Calculated properties

According to r²SCAN, orthorhombic LaPdIn₂ (Cmcm, no. 63) has an average volume per atom of 23.9 Å³/atom. As measured, it has a volume of 23.24 Å³/atom (diffraction).

At the r²SCAN level, NaScS2 (R-3m) shows an average volume per atom of 20.1 Å³/atom.

At the r²SCAN level, Na8BeAl4Si7O24Cl2 (P-4) shows an average volume per atom of 15.0 Å³/atom.

According to r²SCAN, cubic perovskite strontium manganese trioxide has an average volume per atom of 10.9 Å³/atom. In the lab, SrMnO3 (P63/mmc) shows a volume of 11.64 Å³/atom (diffraction).